Computed values

vdW-DF-cx predicts that MgHg3S4 (P3m1) has a computed band gap of 0.25 eV.
r²SCAN predicts that C15 ZrCo2 (Fd-3m) (+0.8% uniaxial strain along [001]) has a near-Fermi-level density of states (DOS, window half-width ≈ 0.2 eV) of 1.216 states/eV per atom, a directionally averaged bare plasma frequency of 3.886 eV, an ω$_p$ (basal plane) of 3.876 eV, a ħω_p,c of 3.907 eV, a ρ$_{0λ}$ averaged over transport directions of 8.381 10⁻¹⁶ Ω m² and a resistivity–mean free path product in the basal plane of 8.468 10⁻¹⁶ Ω m².
WC predicts that Co$_2$NiCdN (P4/mmm) (on the lattice of Co2NiZnN) has a net spin moment of 0.34 μ_B/atom.
PBEsol predicts that In$_2$Al (C2/m) has a min. optical phonon freq. at Γ (imag. as negative) of 42.93 cm^-1.
r2SCAN+D3(BJ)-ATM gives MgBeZn$_2$Te$_4$ (P3m1) (remark: without LO-TO splitting) a highest Γ-point phonon frequency of 463 cm^-1.
PBEsol predicts that Zn₂BeHgS₂Se₂ (P2) (applied [001]–[010] shear of +4.5%) has a min. optical phonon freq. at Γ (imag. as negative) of 47.06 cm^-1.
r²SCAN predicts that Ca$_2$ScO$_3$Cl (P4/nmm) (on the lattice of Sr2ScO3Cl) has a min. optical phonon freq. at Γ (imag. as negative) of -123.0 cm^-1, a mean high-frequency relative permittivity of 3.454, a zero-frequency electronic refractive index (directional average) of 1.859 and a linear birefringence (e-ray index minus o-ray index) of -0.038.
HSE06+D3(BJ) predicts that HfZrSe2Te2 (Cm) has a computed band gap of 0.00 eV.
HISS predicts that CrAu4 (I4/m) (remark: not the ground state) has a net spin moment of 0.89 μ_B/atom.
r²SCAN gives Si3Ge7 (R3m) a volume of 21.9 Å³/atom.
r²SCAN gives FeAuF$_6$ (R-3) (-1.6% biaxial strain in the (10-10) plane) a volume of 13.4 Å³/atom.
PBEsol gives magnesium chromate(VI) (I4$_1$/amd) a volume of 11.2 Å³/atom. Experimentally, MgCrO4 (Cmcm) has a volume of 11.78 Å³/atom (diffraction).